| crystal | symmetry | case | method | remark | result | observed |
|---|---|---|---|---|---|---|
| manganese(II) telluride (MnTe) | P63/mmc, no. 194 | - | PBEsol | - | total magnetic moment per atom 1.00 Bohr magnetons per atom | - |
| β-tin(II) fluoride | - | - | PBEsol | - | volume per atom 17.5 Å^3/atom | volume = 18.11 Å³/atom (diffraction) |
| K2HCl | R-3m | neutral H vacancy, 28-atom cell | PBE | - | mean outward NN displacement Δr around the defect 0.108 Å; maximum host-atom displacement Δr_max 0.112 Å | - |
| rock-salt HfC | Fm-3m | - | SevenNet-0 (machine-learned potential) | - | formation energy -1.00 eV atom⁻¹ | formation enthalpy = -55 kcal/mol (cubic face-centered) |
| Cd4Se2STe | Pmm2, no. 25 | - | PBE | - | volume per atom 30.3 Å^3/atom | - |
| Be2KBO3F2 | R32, no. 155 | neutral missing beryllium atom (VBe), supercell size: 36 atoms | r2SCAN | - | total spin moment m_s of the cell 2 μ_B; highest spin magnetic moment among all atomic sites 0.417 μ_B | - |
| Ta2ZrHfO8 | Pm, no. 6 | neutral native oxygen interstitial (O_i), vs. pure elements, 24 atoms/cell | r2SCAN | - | ΔE_f -2.94 eV | - |
| cobalt ditelluride (CoTe2) | Pnnm, no. 58 | (010) slab, thickness t = 18.6 Å | PBEsol | - | near-Fermi-level density of states (DOS, window half-width ≈ 0.2 eV) 0.573 states/eV per atom | - |
| Zr2S3Te | P3m1, no. 156 | neutral missing zirconium atom (VZr) (3-fold site), supercell size: 24 atoms | LDA | doubtful | near-Fermi-level density of states (DOS, window half-width ≈ 0.4 eV) 0.248 states/eV per atom | - |
| Ti3HfS8 | P-3m1, no. 164 | - | PBE+D3(BJ) | - | volume per atom 18.8 Å^3/atom | - |
| chromium disilicide (CrSi2) | I4/mmm, no. 139 | (110) slab, thickness t = 8.7 Å | PBE | doubtful | surface energy γ 1.99 J m⁻² | - |
| FeLiSrO3 | P2/m, no. 10 | - | HSEsol | - | highest spin magnetic moment among all atomic sites 2.767 μ_B | - |
| SnSi2(11-20) | P3m1, no. 156 | H-terminated 8.2 Å slab | PBEsol | - | nucleus-to-nucleus film thickness excluding hydrogen atoms 6.372 Å; minimum interatomic distance excluding H atoms 2.342 Å | - |
| Sn4Se7S | P1, no. 1 | - | PBE0 | doubtful: it includes the strain energy of another functional's geometry | mixing enthalpy with respect to I-42d SnS2 and I-42d SnSe2 0.745 meV/atom | - |
| ZnMgO2(11-20) | P-6m2, no. 187 | thickness t = 8.8 Å | PBE | - | calculated band gap 1.28 eV | Mg0.5Zn0.5O (alloy): band gap = 4.5 eV (film, metastable solid solution) |
| NbTaC2(11-20) | P-6m2, no. 187 | thickness t = 7.6 Å | PBE | - | surface energy γ 2.41 J m⁻² | - |
| Ga2NAs(100) | Pmn21, no. 31 | thickness t = 7.1 Å | PBEsol | - | surface energy γ 0.65 J m⁻² | - |
| NiTiSi2 | P4/mmm, no. 123 | nickel-site palladium (PdNi), 1 out of 8 | PBE | - | lattice parameter a 3.840 Å; lattice constant c 3.538 Å; mean dopant–neighbour distance over the 12 closest atoms 2.713 Å; relative change in volume per atom 1.549 % | - |
| In6P4SbAs | C222, no. 21 | - | r2SCAN+D4 | doubtful: it includes the strain energy of another functional's geometry | mixing enthalpy with respect to I-4m2 In3P2As and I-4m2 In3P2Sb 2.688 meV/atom | - |
| ScTaInC | P-6m2 | neutral In vacancy (next to 6 In and 6 Ta), 32-atom cell, from the pure elements | PET-OMat-S (machine-learned potential) | - | ΔE_f 2.21 eV | - |
| AuAg3 | - | (111) slab, thickness: approx. 7 Å | PBEsol | - | near-Fermi-level density of states (DOS, window half-width ≈ 0.2 eV) 0.499 states/eV per atom | - |
| cubic perovskite barium hafnium sulfide | - | neutral hafnium antisite on the barium site (HfBa), vs. pure elements, 40 atoms/cell | PW91 | doubtful: it includes the strain energy of another functional's geometry | ΔE_f 7.10 eV | - |
| R8 Ge | R-3 | (11-20) surface, 12.5 Å film, hydrogen-capped | PBE | - | electron affinity χ 4.10 eV | - |
| PtSeTe | P-3m1, no. 164 | - | PET-OMAD-S (machine-learned potential) | - | volume per atom 21.9 Å^3/atom | - |
| In4GaAs5 | Imm2 | (010) surface, 10.8 Å film | PET-MAD-S 1.6+D3(BJ) (machine-learned potential) | - | surface energy γ 0.71 J m⁻² | - |
| NiMnF4 | Cmmm, no. 65 | neutral missing fluorine atom (VF) (next to 1 Mn and 2 Ni), supercell size: 24 atoms | PBE+U | - | calculated highest occupied to lowest unoccupied eigenvalue gap 0.973 eV | - |
| AuNi2Ir(110) | Pmmm, no. 47 | thickness t = 6.5 Å | LDA | doubtful | WF 5.57 eV | - |
| monoclinic zirconium dioxide(001) | P21/c, no. 14 | thickness t = 10.6 Å | PBE | - | electron affinity χ 3.21 eV | ZrO2 (phase not stated): electron affinity = 2.4 eV |
| wurtzite cadmium selenide(10-10) | - | thickness t = 15.2 Å | HSE06@PBE | - | calculated E_g (direct) 1.706 eV | bulk CdSe (hexagonal, P63mc): band gap = 1.8 eV |
| Sr2H2BrCl | P4mm | - | WC | - | volume per atom 20.1 Å^3/atom | - |
| SnPbSi6C4Ge4 | Pm | - | PBE | - | volume per atom 17.3 Å^3/atom | - |
| BiScSb2Se3Te3 | - | antimony-site lead (PbSb) (next to 2 Se and 4 Te) in a sheet, 1 out of 4 | PBE | doubtful | total spin moment m_s of the cell 0.384 μ_B; highest spin magnetic moment among all atomic sites 0.030 μ_B | - |